DFT results

According to PBE, the (100) Hf3Ge2 surface (P4/mbm, tetragonal) (3.5 Å film) has a work function Φ of 4.01 eV. According to r2SCAN, a carbon-for-nitrogen substitution (next to 4 In and 2 Y) in YIn3N4 (Pm-3m, cubic) (1 in 16) (remark: doubtful: it includes the strain energy of another functional's geometry) has a substitution energy of 3.42 eV. According to PBE, the (100) calcium copper oxychloride surface (I4/mmm, tetragonal) (5.7 Å film) has a computed energy gap of 0.00 eV. Measurements on bulk Ca2CuO2Cl2 (I4/mmm) find a band gap of 2.0 eV (single crystal, 77 K, scanning tunnelling spectroscopy). According to PBEsol, a 2D sheet of tantalum disulfide has a work function Φ of 5.94 eV. At the PBEsol level, ordered In0.2Ga0.6Al0.2P (R3m, rhombohedral) shows a single-crystal elastic constant C13 of 41.34 GPa, a single-crystal elastic constant C33 of 163.7 GPa, a single-crystal elastic constant C44 of 39.60 GPa, a Poisson's ratio (Voigt–Reuss–Hill average) of 0.262, an empirical-model Hv of 6.868 GPa and an isotropic aggregate VP of 5.965 km/s. According to WC, a (001) slab of chromium (about 10 Å thick, with Fe for the outermost Cr) (remark: doubtful) has a density of states within about 0.2 eV of the Fermi energy of 1.010 states/eV per atom, a spin polarization P close to the Fermi level of -21.33 % and a maximum spin magnetic moment on a single atom of 1.875 μ_B. According to rigid-ion Morse (force field), the (010) surface of SnSiO4 (Cmmm) (13.0 Å film) has a surface energy γ of 1.94 J/m2. According to LDA, a cadmium-for-gallium substitution (next to 3 As and 1 P) in CuPt-ordered GaP0.5As0.5 (1 in 14) (remark: doubtful: it includes the strain energy of another functional's geometry) has a substitution energy of 1.38 eV. According to r2SCAN, the (010) ordered Ga0.75Al0.25N surface (Cm, monoclinic) (4.8 Å film) has an IP of 5.76 eV. At the PBEsol level, Ga2PSb (P3m1) shows a lattice parameter a of 4.068 angstrom, a lattice parameter c of 6.739 angstrom, a ρ of 5.024 g/cm³, an average nearest-neighbor distance ⟨dNN⟩ of 2.434 angstrom and a shortest interatomic distance of 2.361 angstrom. According to r2SCAN, the (010) fergusonite yttrium niobate surface (10.9 Å film) has an average nearest-neighbor distance ⟨dNN⟩ of 1.929 angstrom, a film thickness (nucleus to nucleus) of 10.13 angstrom and a shortest interatomic distance of 1.836 angstrom. At the LDA level, Ge2ScGaTe5 (P3m1, trigonal) shows an atomic volume of 26.5 Å^3/atom. According to PBEsol, a phosphorus-for-carbon substitution (site 6 of 6) in MoSiC2 (P3m1, trigonal) (16.7% P) has a lattice parameter a of 3.125 angstrom, a lattice parameter c of 17.49 angstrom, a ⟨d⟩ from the doped site to its 4 NNs of 2.247 angstrom and a volume change per atom of 7.201 %. According to LDA, ordered Ga0.2Al0.8P (R3m, rhombohedral) has a computed energy gap of 1.40 eV. At the LDA level, a neutral nitrogen monovacancy (site 7 of 16) in ordered Si2.25Ge0.75N4 (P1, triclinic) (28-atom cell) shows an average outward breathing displacement of the defect's nearest neighbours of -0.090 angstrom and a displacement d_max of the most displaced host atom of 0.145 angstrom. At the r2SCAN level, ordered YAl0.5In2.5 (I4/mmm, tetragonal) shows an atomic volume of 23.7 Å^3/atom. At the PBEsol level, ScZrCu2Si4 (P4mm, tetragonal) shows an atomic volume of 15.2 Å^3/atom. At the r2SCAN level, a sheet of Ti2S3Se (Cm) (3 layers) shows a computed lowest direct band-gap energy E_dir of 0.224 eV. According to PBE, a neutral palladium monovacancy (next to 1 Mn, 8 Pd and 4 Zn) in MnPd4Zn (P21/m, monoclinic) (24-atom cell) (remark: not the ground state) has an average outward breathing displacement of the defect's nearest neighbours of -0.043 angstrom and a displacement d_max of the most displaced host atom of 0.185 angstrom. At the PBEsol level, the (010) AlBN2 surface (Cm, monoclinic) (6.8 Å film) shows an IP of 4.66 eV. At the PBE level, the (001) ordered Hf0.5Zr0.5O2 surface (P21/c, monoclinic) (8.0 Å film) (remark: doubtful: it includes the strain energy of another functional's geometry) shows a surface energy γ of 1.49 J/m2. At the PBE0 level, HfGe3Si4O16 (P1) (remark: doubtful: it includes the strain energy of another functional's geometry) shows a ΔE_mix vs. P21 HfSiO4 and P21 GeSiO4 of 7.674 meV/atom. According to PBEsol, a (001) film of CaCl2 (about 10 Å thick, with Sr for the outermost Ca) has an E_vac − E_CBM of 1.50 eV. At the PET-OMAD-S (machine-learned potential) level, Sc3Y2InAl3N9 (P31m, trigonal) shows an atomic volume of 11.0 Å^3/atom.